First-principles data

Compound & Space group & Case & Functional & Theoretical band-gap energy [eV] & expt. \\
\hline
CaCd$_2$As$_2$ & P$\bar{3}$m1 & (11$\bar{2}$0) facet, 4.5 Å thick layer & DFT-PBE & 1.05 & - \\
ordered W$_{0.5}$Mo$_{0.5}$O$_3$ & Cmm2 & - & WC & 1.02 & - \\
Sn$_3$Se$_2$Te & Immm & (100) facet, 8.7 Å thick layer & hybrid DFT (HSE06) & 0.95 & - \\
RuS$_2$ & Pnnm & - & HSE06@PBE & 1.60 & RuS2 (Pa-3): band gap = 1.22 eV (single crystal, optical absorption) \\
TiNiS$_2$ & Imm2 & - & DFT (LDA) & 0.00 & - \\
2H-AlP & - & (10$\bar{1}$0) facet, 16.7 Å thick layer & AM05 & 1.74 & bulk AlP (zincblende, F-43m): band gap = 2.45 eV (298 K, indirect) \\
rock-salt NaCl & Fm-3m & (110) surface, 4.0 Å film & HSEsol & 5.78 & bulk NaCl (NaCl structure, Fm-3m): band gap = 8.5 eV (approximate value) \\
ordered Sb$_2$S$_{1.5}$Se$_{1.5}$ & Pmc2$_1$ & freestanding sheet, 2-layer slab & PBE+D3(BJ) & 0.82 & Sb2S1.5Se1.5 (alloy, Pnma): band gap = 1.33 eV (nanostructure, optical absorption) \\
Sr$_2$NbTiO$_6$ & P4/mmm & - & RPBE & 0.00 & - \\
MgCdZn$_2$O$_4$ & Pm & - & hybrid DFT (HSE06) & 2.25 & - \\
GeSi$_2$N$_4$ & P2$_1$/m & (010) facet, 4.4 Å thick layer & PBE0@PBE & 2.60 & - \\
YB$_2$C$_2$ & P4/mbm & (101) facet, 5.8 Å thick layer & DFT-PBEsol & 0.00 & bulk YB2C2 (P4/mbm): band gap = 0 eV (a metal, no gap) \\